| crystal | space group | measured | functional | average volume per atom [Å³/atom] |
|---|---|---|---|---|
| C40 NbSi2 | - | volume = 14.60 Å³/atom (diffraction) | HSE | 14 |
| Zn3GeAl | P6_3mc | - | SG4 | 16 |